DFT results

Task: estimate the HSE06 result for La₄Ni₃O₁₀Pt [P-1] (-2% biaxial strain in the (001) plane).
Answer: largest spin moment on one atom 1.719 μB, energy relative to the unstrained cell 7.889 meV/atom and mean in-plane stress, positive in tension -4.657 GPa

Task: estimate the LDA (VWN) result for GdBi2O4Cl [P4/mmm] (-1% biaxial strain in the (001) plane).
Answer: largest spin moment on one atom 6.897 μB

Task: estimate the HSE06 result for AsBa₄NiO₈ [Cmmm].
Answer: largest spin moment on one atom 1.127 μB

Q: What does HSE12 give for HfV2SSe5 [P3m1]?
A: The largest spin moment on one atom is 1.420 μB.

Q: What does PBEsol give for CrIr₅ [Cmmm] (spins parallel)?
A: The largest spin moment on one atom is 1.190 μB, the density of states within about 0.4 eV of the Fermi level is 0.866 states/eV per atom and the spin polarisation near the Fermi level is 14.57 %.

Q: What does BEEF-vdW give for PtS₆TiV [Cm] (-3% biaxial strain in the (010) plane, other dimensions held)?
A: The largest spin moment on one atom is 1.019 μB, the energy relative to the unstrained cell is 9.082 meV/atom and the mean in-plane stress, positive in tension is -2.309 GPa.

Task: estimate the PBEsol result for Th3P4-type Sb₄U₃ (+2.4% biaxial strain in the (111) plane, other dimensions held).
Answer: largest spin moment on one atom 1.905 μB, energy relative to the unstrained cell 17.55 meV/atom and mean in-plane stress, positive in tension 4.327 GPa
Experimentally, unstrained Sb4U3 (Th3P4 type, I-43d) has an ordered moment of 2.36 μB (for U, U5-6 sites, net moment along [001]).

Q: What does r²SCAN give for Sr2NiSeO6 [I4/m] (on the lattice of Sr2NiTeO6)?
A: The largest spin moment on one atom is 1.684 μB.

Q: What does r²SCAN give for Al₂CrS₄ [P-1]?
A: The largest spin moment on one atom is 3.424 μB.

Task: estimate the r²SCAN result for Y2CoMoO6 [R-3] (remark: not the ground state).
Answer: largest spin moment on one atom 2.117 μB

Task: estimate the r²SCANh result for Cl₆CrRbV [P-31c] (+1.5% biaxial strain in the (0001) plane, other dimensions held).
Answer: largest spin moment on one atom 3.051 μB

Task: estimate the HSE06 result for GdSe₂Tl [R-3m].
Answer: largest spin moment on one atom 6.873 μB

Task: estimate the LDA result for ilmenite-type nickel titanate (at 12 GPa).
Answer: largest spin moment on one atom 1.467 μB
Measurements on NiTiO3 (ilmenite, R-3) at ambient pressure find an ordered moment of 2.25 μB (for Ni).

Q: What does LDA give for F₆InNiTl [P312]?
A: The largest spin moment on one atom is 1.623 μB.

Q: What does HSE12s give for BaCrS2 [P4/nmm]?
A: The largest spin moment on one atom is 3.611 μB.

Task: estimate the PBEsol+SOC result for C4H24Cl2N8NiO8Te4 [P-1].
Answer: largest spin moment on one atom 0.663 μB and largest orbital moment on one atom, in size 0.043 μB

Task: estimate the PBEsol result for CrRbSe₂ [R-3m] (spins up-down-up-down).
Answer: largest spin moment on one atom 2.877 μB and energy relative to the parallel start 69.76 meV per Cr atom

Q: What does r²SCAN give for MgO₃V [Cmcm] (+2.4% biaxial strain in the (100) plane, other dimensions held)?
A: The largest spin moment on one atom is 1.036 μB, the energy relative to the unstrained cell is 13.89 meV/atom and the mean in-plane stress, positive in tension is 6.710 GPa.

Task: estimate the N12-SX result for NTiY₃ [Pm-3m] (remark: doubtful).
Answer: largest spin moment on one atom 1.541 μB

Task: estimate the HSE06 result for FeIO [P2/c].
Answer: largest spin moment on one atom 4.040 μB

Q: What does LDA give for CoF₄Ge [C2/c] (at 3 GPa)?
A: The largest spin moment on one atom is 2.720 μB.

Task: estimate the vdW-DF2 result for Cl₆Mn₂Pb [P-31m].
Answer: largest spin moment on one atom 4.393 μB, magnetocrystalline anisotropy (positive for an easy axis) -0.043 meV/atom, magnetocrystalline anisotropy per volume (positive for an easy axis) -0.277 MJ/m³ and orbital moment of the most magnetic element 0.006 μB

Task: estimate the HSE06 result for Na2PuCl6 [C2/m].
Answer: largest spin moment on one atom 3.908 μB

Q: What does mBJ give for CuMnRbTe₂ [I-4m2] (+2.4% uniaxial strain along [001])?
A: The largest spin moment on one atom is 4.158 μB.

Task: estimate the PBE+U result for Co₆Ga₂Gd₃ [Im-3m].
Answer: largest spin moment on one atom 7.040 μB

Q: What does revPBE0 give for FeIO₆Rb [P312] (at 10 GPa)?
A: The largest spin moment on one atom is 1.886 μB.

Q: What does M11 give for CuCrO2 [P63/mmc]?
A: The largest spin moment on one atom is 2.918 μB.
In the lab, CuCrO2 (R-3m) shows an ordered moment of 2.8 μB (for Cr, give or take 0.2, the largest moment of an elliptical helix, at 5 K, by neutron diffraction, on a single crystal).

Task: estimate the HSE06 result for BaFeSbO6 [P312] (spins alternating (0001) planes).
Answer: largest spin moment on one atom 2.866 μB

Q: What does HSE06 give for F₆SrV [R-3m] (on the lattice of BaVF6)?
A: The largest spin moment on one atom is 0.959 μB.

Task: estimate the optB88-vdW result for rosiaite-type nickel antimonate [P-31m].
Answer: largest spin moment on one atom 1.626 μB
As measured, NiSb2O6 (P42/mnm) has an ordered moment of 1.6 μB (for Ni, 1.5 K, neutron powder diffraction).

Task: estimate the HSE06 result for Fe₃LaO₉Sr₂ [P-3m1].
Answer: largest spin moment on one atom 3.894 μB
Experimentally, Fe3LaO9Sr2 (P-3c1) has an ordered moment of 2.53 μB (for Fe, 5 K, neutron powder diffraction).

Task: estimate the HSE06 result for Fe9O10 [P-1] (remark: not the ground state).
Answer: largest spin moment on one atom 4.000 μB